Simulation summary

Crystal  Space group  Case  measured  Method  Remark  Result
MgCd2As2  P-3m1, no. 164  -  -  r²SCAN+rVV10  -  theoretical smallest direct gap 0.408 eV
PtRh3  Pmm2, no. 25  keeping the PtAu3 lattice  -  r²SCAN  -  mean distance to the nearest neighbour 2.822 Å; mean distance from the Rh site to its 12 nearest neighbours 2.882 Å
Hg3ZnS3Se  Pm, no. 6  -  -  MACE-MPA-0 (machine-learned potential)  -  bulk modulus 48 GPa
ZrTiV2O8  P1, no. 1  -  -  PBEsol  -  volume 10.4 Å³ per atom
ordered CdSe0.5Te0.5  R3m, no. 160  -  -  PBEsol  without LO-TO splitting  highest zone-center phonon 187 cm⁻¹
Ga2B2As2PSb  P2  -  -  PBEsol  -  shear modulus (Hill average) 58.95 GPa; Young's modulus (Hill average) 145.7 GPa; Poisson's ratio (Hill average) 0.236; Vickers hardness (empirical estimate) 8.901 GPa; longitudinal speed of sound in a polycrystal 5.696 km/s; transverse speed of sound in a polycrystal 3.349 km/s
PbGe2Si2  Imm2, no. 44  -  -  PET-OMAD-S (machine-learned potential)  -  volume 24.6 Å³ per atom
CsAcSe2  P6_3/mmc, no. 194  -  -  PBEsol  without LO-TO splitting  highest zone-center phonon 164 cm⁻¹
Au2P2Se3S  Cm, no. 8  -  -  HSE06+D3(BJ)  doubtful  theoretical band gap 0.44 eV
cubic antiperovskite Ca3GeO  Pm-3m, no. 221  under uniaxial strain of -0.75% in the [001] direction  Ca3GeO (Imma): optical gap = 0.8 eV (from a Tauc plot for a direct gap, at room temperature, by diffuse reflectance, on a pressed powder)  r²SCAN  -  theoretical smallest direct gap 0.164 eV
ordered Ga0.375Al0.625  Cmmm, no. 65  -  -  PBEsol  without LO-TO splitting  highest zone-center phonon 298 cm⁻¹
GaB2N2P  I-4m2, no. 119  keeping the AlB2N2P lattice  -  PBE0  -  theoretical band gap 2.55 eV